Crystal, Space group, Case, Functional, Remark, Calculated E_gap [eV], expt.
C₁₈H₁₀Cl₂, P1̄, at 2 GPa, r2SCAN+D3(BJ), -, 1.09, -
Ti₃Pd₂PtIn₃, P6̄2m, "+3.6% uniaxial strain along [0001], other dimensions held", HISS, -, 0.00, -
SiH₄, C2/c, at 8 GPa, HSE06+D3, -, 4.91, -
K₅AgO₂Te, P4/mmm, -, HISS, -, 3.05, -
WMoN₂, P6̄m2, -, PBEsol, -, 0.00, -
Ag2ZnGa2S5, Cm, -0.5% biaxial strain in the (001) plane, PBEsol, -, 0.50, -
Ta₂RhPt, Cmmm, -, HSE06, -, 0.00, -
Cu2HgSnS4, I-42m, -3% biaxial strain in the (001) plane, HSE06, -, 0.82, unstrained Cu2HgSnS4 (I-42m): optical gap 0.9 eV (at an unstated temperature)
Mg₂MoO₅, Cmcm, at 15 GPa, HSE06, -, 3.00, -
Y5ScFe2O2, Amm2, -, HSE06, doubtful: the cell isn't fully relaxed, 0.00, -
Co₇Ga, I4/mmm, -, HSE06, -, 0.00, -
La₂PbI₂, R3̄m, "+1% biaxial strain in the (001) plane, other dimensions held", LDA, -, 0.36, -
TaV5, P-3m1, -, vdW-DF2, -, 0.00, -
VCu₇, Fm3̄m, -, HSE06, -, 0.00, -
TiN, P63/mmc, -, SCAN+rVV10, -, 0.00, "TiN (rock-salt (B1), Fm-3m): band gap 0 eV (a metal, no gap)"
PtNiSi₂, Pm, -1.6% biaxial strain in the (001) plane, AM05, -, 0.00, -
RbMgCuTe₂, I4̄m2, -, DD-RSH-CAM, -, 3.12, -
Cd₃Pb₂Se₃TeS, Cm, -, HSE06, -, 2.02, -
CaPdPO6, P312, -2.4% biaxial strain in the (0001) plane, HISS, -, 0.00, -
VSe, P63/mmc, -1% biaxial strain in the (0001) plane, HSE06, not the ground state; doubtful, 1.32, -
Pt₃Ni₄, Immm, spins alternating (010) planes, r²SCAN, -, 0.00, -
Na₂H₄AlO₄Cl, P4/nmm, -, DD-r2SCANH, -, 9.08, -
AuCN, R3m, -, rVV10, -, 2.80, -
RuO₄, C2/c, -1% biaxial strain in the (001) plane, HSE06+D3, -, 3.85, -